Computed values

When CdTe (sphalerite, F-43m) is measured, the Debye temperature is 158 K (best fit to thermal property data). When CdTe (zincblende, F-43m) is measured, the transverse speed of sound is 1.7 km/s (300 K). We ran vdW-DF-cx on NaCl-type cadmium(II) telluride and found that its transverse speed of sound in a polycrystal is 1.868 km/s and its elastic Debye temperature is 205.8 K. When SiGe [Imm2] is calculated with DFT-r2SCAN, the transverse speed of sound in a polycrystal is 4.017 km/s and the elastic Debye temperature is 476.0 K. We ran DFT-r2SCAN on ordered Sr0.5Ca0.5 [Pmma, #51] and found that its transverse speed of sound in a polycrystal is 1.827 km/s and its elastic Debye temperature is 164.8 K. When YInN2 (yttrium indium nitride) [P2_1/m, #11] is calculated with PET-OMAD-S (machine-learned potential), the transverse speed of sound in a polycrystal is 3.681 km/s and the elastic Debye temperature is 511.4 K. Experiment gives Si (Ia-3) a Debye temperature of 517 K (polycrystal, calorimetric, low-temperature heat capacity). Experiment gives Si (Fd-3m) a transverse speed of sound of 5.84 km/s. We ran SCC-DFTB (tight binding) on Si [Ia-3] and found that its transverse speed of sound in a polycrystal is 4.851 km/s and its elastic Debye temperature is 606.3 K. In experiments on MnF2 (P42/mnm), the transverse speed of sound is 2.764 km/s (rutile, 293 K, Hill average of single-crystal constants, pulse ultrasonic) and the Debye temperature is 397.5 K (rutile, 298 K, from elastic constants, from Hill average sound velocities at room temperature, ultrasonic pulse). When rutile manganese difluoride is calculated with DFT-PBE, the transverse speed of sound in a polycrystal is 2.663 km/s and the elastic Debye temperature is 374.7 K.